Simulation summary

When Lu2HO2F (P4_2mc) is calculated with DFT-HSE06, the theoretical energy band gap is 5.72 eV.
When VMoCo2B6 (Amm2) is calculated with DFT-PBE, the rigidity modulus is 191 GPa and the tensile modulus is 473 GPa.
When CsBiTe2 (R-3m) is calculated with DD-r2SCANH with spin-orbit coupling, the offset of the lowest direct gap above the band gap computed with DD-r²SCANH is 0.16 eV.
We ran DFT-PBE on Sc2W3C5 (P63/mmc) and found that its rigidity modulus is 191.8 GPa and its tensile modulus is 468 GPa.
We ran DFT-r2SCAN on Y6Co6Ni16Zn (Fm-3m) and found that its theoretical density is 7.68 g cm⁻³, its formation energy with respect to competing phases is 38 meV/atom, its cohesive energy of the solid is 4.70 eV/atom and its D(EF) is 0.47 per eV per atom.
When GdRhZn2 (I4/mmm) is calculated with DFT-r2SCAN, the volume is 17.2 Å³/atom.
We ran r2SCAN+rVV10 on Eu2SiO4 (P2_1/m) and found that its heat of formation is -3.22 eV/atom.
We ran r2SCAN+rVV10 on Zn2Be5Mn3S10 (P3m1) and found that its maximum atomic magnetic moment μ_max is 3.98 μB, its volume magnetization μ0M is 0.00 T and its magnetic energy difference ΔE = E_other − EFM (lowest-energy other order) is -279 meV per magnetic atom.
We ran r2SCAN+rVV10 on PdAu2Cl4 (C2/m) and found that its heat of formation is -0.46 eV/atom.
When RbZn4P3 (R-3m) is calculated with LAK, the theoretical density is 4.28 g cm⁻³ and the formation energy with respect to competing phases is -11 meV/atom.
We ran DFT-r2SCAN on Na2PuF6 (Immm) and found that its heat of formation is -3.55 eV/atom.
We ran r2SCAN+U on Cr3NbO8 (P2_1/c) and found that its heat of formation is -2.40 eV/atom.
When RbSr2Tl (Fm-3m) is calculated with DFT-HSE06, the theoretical energy band gap is 0.14 eV.
When RbCuF2 (Pa-3) (treated as non-magnetic) is calculated with DFT-r2SCAN, the rigidity modulus is 5 GPa and the tensile modulus is 13 GPa.
We ran DFT-r2SCAN on LaPt2B2C (I4/mmm) and found that its net magnetization is 0.00 μB per atom.
We ran DFT-r2SCAN on Ca3Os2Tc2O12 (P1) and found that its volume is 11.8 Å³/atom.
We ran DFT-HSE06 on KBeSbF6 (P21) and found that its theoretical smallest direct gap is 6.97 eV.
When (C4H6O2)(Br2) (P-1) is calculated with r2SCAN+D4, the theoretical density is 2.32 g cm⁻³ and the formation energy with respect to competing phases is 263 meV/atom.
When defect chalcopyrite ZnAl2Te4 is calculated with HSEsol, the net magnetization is 0.00 μB per atom.
When MnOsF7 (P3m1) is calculated with PBE with spin-orbit coupling, self-consistent, the MAE per unit volume K (SCF, PBE) is 19.43 MJ/m³ and the self-consistent PBE magnetocrystalline anisotropy energy per magnetic atom is 8.884 meV.
We ran r2SCAN+rVV10 on ZnCN2 (I-4m2) and found that its net magnetization is 0.00 μB per atom.
We ran DFT-r2SCAN on HfSCl (Pmmn) and found that its net magnetization is 0.00 μB per atom.
We ran a fit to the RPA's screening (on r2SCAN's bands) on defect chalcopyrite HgIn2Se4 and found that its inverse screening radius is 1.18 Å⁻¹.
We ran DFT-PBEsol on Sm2O3 (C2/m) and found that its volume is 14.7 Å³/atom. When Sm2O3 (C2/m) is measured, the volume is 14.97 Å³/atom (diffraction).